Q: What does revTPSS give for cubic CrN (remark: not the ground state)?
A: The density of states within about 0.2 eV of the Fermi level is 0.876 states/eV per atom, the mean Fermi velocity is 2.264 10⁵ m/s, the spin polarisation near the Fermi level is 75.29 % and the largest spin moment on one atom is 2.564 μB.
Measurements on it find an ordered moment of 2.4 μB (for Cr, in the orthorhombic phase below the Néel point, by neutron diffraction).

Task: estimate the PBEsol result for MoAlN2 (P3m1, #156).
Answer: density of states within about 0.2 eV of the Fermi level 0.730 states/eV per atom and mean Fermi velocity 2.392 10⁵ m/s

Task: estimate the LAK result for HfWN2 (P-6m2, #187).
Answer: density of states within about 0.2 eV of the Fermi level 0.237 states/eV per atom and mean Fermi velocity 2.678 10⁵ m/s

Task: estimate the PBE result for MoPAs (Cmc21, #36).
Answer: density of states within about 0.2 eV of the Fermi level 0.178 states/eV per atom

Task: estimate the MS2 result for MnFe2 (Cmmm, #65) (+1.5% biaxial strain in the (001) plane).
Answer: density of states within about 0.2 eV of the Fermi level 0.707 states/eV per atom, spin polarisation near the Fermi level 26.39 % and largest spin moment on one atom 2.475 μB

Task: estimate the LDA result for VHfSe2S2 (P3m1, #156).
Answer: density of states within about 0.2 eV of the Fermi level 0.371 states/eV per atom, spin polarisation near the Fermi level 67.94 % and largest spin moment on one atom 1.067 μB

Q: What does PBE+D3(BJ) give for NaAlSi (P4/nmm, #129) (remark: doubtful)?
A: The density of states within about 0.2 eV of the Fermi level is 0.133 states/eV per atom.

Task: estimate the PBE result for SrGa2Al2 (Imm2, #44).
Answer: density of states within about 0.2 eV of the Fermi level 0.235 states/eV per atom

Task: estimate the WC result for AuCu3Sn4 (P2/m) (+1% biaxial strain in the (001) plane).
Answer: density of states within about 0.2 eV of the Fermi level 0.326 states/eV per atom

Q: What does LDA give for Ba2CuTe3 (P-6, #174)?
A: The density of states within about 0.2 eV of the Fermi level is 0.950 states/eV per atom.

Task: estimate the optB88-vdW result for fluorite-type CoSi2 (Fm-3m).
Answer: density of states within about 0.2 eV of the Fermi level 0.359 states/eV per atom, mean Fermi velocity 7.301 10⁵ m/s, shear modulus (Hill average) 62.12 GPa, Young's modulus (Hill average) 164.9 GPa, elastic constant C11 217.7 GPa and elastic constant C12 130.2 GPa
Measurements on it find a Young's modulus of 160 GPa, a C11 of 225 GPa (single crystal, 298 K, ultrasonic) and a C12 of 138 GPa (single crystal, 298 K, ultrasonic).

Task: estimate the PBEsol result for Mn2NiCuSb2 (R3m, #160).
Answer: density of states within about 0.2 eV of the Fermi level 0.376 states/eV per atom, spin polarisation near the Fermi level -1.10 % and largest spin moment on one atom 3.760 μB